SnHgSeTe (P4/mmm) by PET-OMAD-S (machine-learned potential) => arithmetic mean of the Voigt and Reuss shear moduli 20.13 GPa, E_VRH 53.61 GPa, elastic stiffness constant C11 68.91 GPa, elastic stiffness constant C12 47.19 GPa, elastic stiffness constant C13 30.35 GPa, elastic stiffness constant C33 133.8 GPa
As2Se3 (#12) by MACE-MPA-0+D3(BJ) (machine-learned potential) => arithmetic mean of the Voigt and Reuss shear moduli 14.70 GPa, E_VRH 36.25 GPa, Hill-averaged Poisson ratio 0.233; vs measured: As2Se3 (amorphous): shear modulus 8 GPa, Poisson's ratio 0.289 (ultrasonic sound velocity); As2Se3 (amorphous, glass): Young's modulus 18.3 GPa
Ba3HfSn2O9 (#123) by SevenNet-l3i5 (machine-learned potential) => arithmetic mean of the Voigt and Reuss shear moduli 93.15 GPa, E_VRH 230.3 GPa
AlAsO4 (#82) by DFT (PBEsol) => arithmetic mean of the Voigt and Reuss shear moduli 17.49 GPa, E_VRH 41.32 GPa, elastic stiffness constant C11 55.02 GPa, elastic stiffness constant C12 -11.49 GPa, elastic stiffness constant C13 16.68 GPa
LiGaS2 (#166) by PET-OMat-S (machine-learned potential) => arithmetic mean of the Voigt and Reuss shear moduli 45.68 GPa, E_VRH 109.0 GPa, elastic stiffness constant C11 132.2 GPa, elastic stiffness constant C12 41.87 GPa, elastic stiffness constant C13 16.17 GPa, elastic stiffness constant C33 124.1 GPa
PbSe (#225), on the lattice of PbS by PET-OMAD-S (machine-learned potential) => arithmetic mean of the Voigt and Reuss shear moduli 25.40 GPa, E_VRH 68.68 GPa, elastic stiffness constant C11 197.9 GPa, elastic stiffness constant C12 16.76 GPa, elastic stiffness constant C44 6.66 GPa, Hill-averaged Poisson ratio 0.352; vs measured: unstrained PbSe (Fm-3m): shear modulus 25.3 GPa (300 K, ultrasonic pulse-echo), Young's modulus 64.8 GPa, C12 19.3 GPa (300 K), Poisson's ratio 0.27 (polycrystal); unstrained PbSe (rock salt, Fm-3m): C11 123.7 GPa (298 K), C44 16.42 GPa (195.8 K)
wurtzite HgTe (#186) by MACE-MPA-0 (machine-learned potential) => arithmetic mean of the Voigt and Reuss shear moduli 13.20 GPa, E_VRH 35.19 GPa, elastic stiffness constant C11 56.11 GPa, elastic stiffness constant C12 30.38 GPa, elastic stiffness constant C13 21.70 GPa, elastic stiffness constant C33 56.59 GPa; vs measured: HgTe (F-43m): shear modulus 14.7 GPa, Young's modulus 39.4 GPa (290 K, Hill average from single-crystal stiffnesses)
Be2Zn2STe3 (#8) by PET-OMAD-S (machine-learned potential) => arithmetic mean of the Voigt and Reuss shear moduli 32.70 GPa, E_VRH 82.75 GPa